DFT results

We ran HISS on a neutral Zn-on-Sc antisite in Mg4ScZn5 (P4/mmm) (40-atom cell) and found that its density of states within about 0.4 eV of the Fermi level is 0.289 states/eV per atom.

We ran DFT-r2SCAN on tetragonal SrLa2Ag (P4mm) and found that its density of states within about 0.4 eV of the Fermi level is 1.157 states/eV per atom.

When orthorhombic Co6HfZrTiSi6 (Fmm2) is calculated with SevenNet-0 (machine-learned potential), the shear modulus (Hill average) is 47.38 GPa, the Young's modulus (Hill average) is 130.4 GPa, the highest zone-centre vibration of the computed cell is 498.2 cm⁻¹, the energy of mixing from Co6HfZr2Si6 and Co6HfTi2Si6 in the Fmmm structure is 0.357 meV/atom, the Poisson's ratio (Hill average) is 0.376 and the longitudinal speed of sound in a polycrystal is 5.834 km/s.

When a neutral iridium monovacancy in hexagonal BaIr2Ga9 (P6/mmm) (24-atom cell) is calculated with vdW-DF, the density of states within about 0.4 eV of the Fermi level is 0.342 states/eV per atom.

When a neutral gallium monovacancy (site 4 of 6) in trigonal Ga3AlN3P (P3m1) (48-atom cell, from the pure elements) is calculated with mBEEF (remark: doubtful: it includes the strain energy of another functional's geometry), the formation energy is 5.75 eV.

We ran PBEsol+D3 on a neutral S-on-Te antisite (site 2 of 3) in Zn6SSe2Te3 (Cm) (24-atom cell, from the pure elements) (remark: doubtful: it includes the strain energy of another functional's geometry) and found that its formation energy is -0.57 eV.

We ran r²SCAN+rVV10 on a sulfur-on-tellurium substitution (site 1 of 4) in hexagonal NbWMo2Te8 (P-6m2) (1 in 32) and found that its lattice constant a is 3.564 Å, its lattice constant c is 28.21 Å, its mean distance from the doped site to its 3 nearest neighbours is 2.430 Å and its change in volume per atom is -0.841 %.

We ran DFT-HSE06 on a carbon-on-sulfur substitution (6-fold site) in hexagonal Nb3S4 (P6_3/m) (1 in 16) and found that its density of states within about 0.4 eV of the Fermi level is 0.310 states/eV per atom.

We ran DFT-r2SCAN on orthorhombic CrCoGe (Cmcm) and found that its volume is 12.6 Å³/atom. As measured, CrCoGe (P63/mmc) has a volume of 12.43 Å³/atom (300 K, diffraction).

We ran DFT (LDA) on cubic cesium hexafluorotitanate (Fm-3m) and found that its calculated widest gap near the Fermi level is 5.077 eV and its calculated gap between filled and empty levels is 5.077 eV.

When rhombohedral Ni3Cu3Al2 (R3m) is calculated with DFT (LDA), the density of states within about 0.4 eV of the Fermi level is 0.524 states/eV per atom.

When trigonal HfV3In2C2 (P3m1) is calculated with DFT-PBEsol, the formation energy is -0.47 eV/atom.

We ran BLYP on an iridium-on-ruthenium substitution in rhombohedral Na4RuH6 (R-3c) (1 in 4) (remark: doubtful: it includes the strain energy of another functional's geometry) and found that its substitution energy is 0.33 eV.

When the (11-20) face of hexagonal ZnWN2 (P6_3/mmc) (4.3 Å film) is calculated with r²SCAN+SOC (remark: doubtful: it includes the strain energy of another functional's geometry), the surface energy is 2.61 J/m2.

We ran DFT-HSE06 on a neutral nitrogen monovacancy (site 2 of 3) in monoclinic BaZrWN4 (P2_1/m) (28-atom cell) and found that its largest shift of a host atom is 0.258 Å.

When a (010)-cut slab of SrNiF4 (about 7 Å thick (on the ordered crystal's own axes)) is calculated with vdW-DF-cx (remark: not the ground state), the largest spin moment on one atom is 1.681 μB.

When a neutral gold monovacancy in rhombohedral Au3InSnBi (R3) (24-atom cell, from the pure elements) is calculated with PET-OMat-S (machine-learned potential), the formation energy is 0.36 eV.

We ran DFT-HSE06 on the (1 1 0) face of tetragonal Y5ScCu4 (P4/mmm) (4.8 Å film) and found that its calculated band gap is 0.00 eV.

When Zn substituting for Cu in Ca3Cu2 (P4/mbm) (1 in 12) is calculated with DFT-r2SCAN, the lattice constant a is 7.776 Å, the lattice constant c is 4.360 Å, the mean distance from the doped site to its nearest neighbour is 2.470 Å and the change in volume per atom is 0.781 %.

We ran optB88-vdW on a lutetium-on-scandium substitution in cubic ScIrRh6 (Fm-3m) (1 in 4) and found that its density of states within about 0.4 eV of the Fermi level is 0.933 states/eV per atom.

When a zinc-on-silicon substitution in tetragonal CaCo2SiGe (I4mm) (1 in 5) is calculated with DFT-r2SCAN, the density of states within about 0.4 eV of the Fermi level is 0.475 states/eV per atom.

When orthorhombic YScN2 (Pmmm) is calculated with DFT-HSE06 (remark: doubtful: it includes the strain energy of another functional's geometry), the formation energy is -1.95 eV/atom.

When a sulfur-on-phosphorus substitution (site 2 of 3) in rhombohedral Al7P3AsSb3 (R3m) (1 in 9) is calculated with WC (remark: doubtful), the net spin moment of the cell is 0.226 μB and the largest spin moment on one atom is 0.010 μB.

We ran rVV10 on orthorhombic manganese ditelluride (Cmcm) and found that its lattice constant a is 3.901 Å, its lattice constant b is 6.558 Å and its lattice constant c is 12.49 Å.